Compound  Space group  System  Functional  V/N [Å³/atom]  experimental value
YNi₄B  P6/mmm  -  SevenNet-l3i5 (machine-learned potential)  12.4  -
Pd2Si  P-62m  -  LDA  13.6  volume 13.94 Å³/atom (diffraction)
ReAl  Pm3̄m  -  LAK  14.3  -
lithium hexafluoromolybdate(IV)  P312  -1.5% equibiaxial strain in (0001)  PET-OMat-S (machine-learned potential)  11.7  unstrained Li2MoF6 (P42/mnm): volume 11.21 Å³/atom (diffraction)
PtCuAl₆  P4/mmm  external pressure of 12 GPa  EAM (force field)  14.0  -
Co₃Cu₃Sn₂  Pmmm  uniaxial [010] strain of +2%  PBEsol  12.9  -
antiperovskite Sc3InN  Pm-3m  +0.5% uniaxial strain along [001]  vdW-DF-cx  17.5  unstrained Sc3InN (Pm-3m): volume 17.60 Å³/atom (diffraction)
Cd₂AuZn₃  R3̄m  +1% equibiaxial strain in (0001)  SevenNet-l3i5 (machine-learned potential)  18.0  -
BeZn₄Se₃Te₂  Imm2  -  r2SCAN  23.8  -
Pd₂Co₁₃  P1̄  -  PBEsol  11.1  -
SrCu2O2  I41/amd  -  r2SCAN  14.7  -
BaRh₃Zn₂  P6/mmm  -2.4% equibiaxial strain in (0001)  PBEsol  17.2  -
c-boron nitride  -  -2% equibiaxial strain in (111)  PET-OMat-S (machine-learned potential)  5.7  unstrained BN (F-43m): volume 5.91 Å³/atom (diffraction)
C18H12  C2/c  at 0.5 GPa  PET-OMAD-S+D3(BJ) (machine-learned potential)  8.6  C18H12 (C2/c) at ambient pressure: volume 9.49 Å³/atom (125 K, diffraction)
Mg3BN3  P4/mmm  +0.5% uniaxial strain along [001]  r2SCAN  10.6  unstrained Mg3BN3 (P63/mmc): volume 12.46 Å³/atom (diffraction)
Sc₂Pd₃Ag  P4mm  -  MACE-MPA-0 (machine-learned potential)  17.8  -
C₆H₆Se₄  P2₁  external pressure of 1.5 GPa  HSE06+D3  13.0  -
La2AsSb  P4/mmm  -  PET-OMAD-S (machine-learned potential)  31.6  -
BaSrYVO6  I-4  -  HSE06  13.5  -
Sn₂Ge₅Si  Pmm2  -  OFR2  25.0  -
In₆AlAs₂Bi₅  Cm  -  r2SCAN  34.4  -
RhCu3Al3  R3m  -  r2SCAN  13.5  -
CuAuInAlTe4  I-4  -1.6% biaxial strain in the (110) plane  PBEsol  29.0  -
CaPbCu₄O₆  Pmm2  -  PBEsol  13.0  -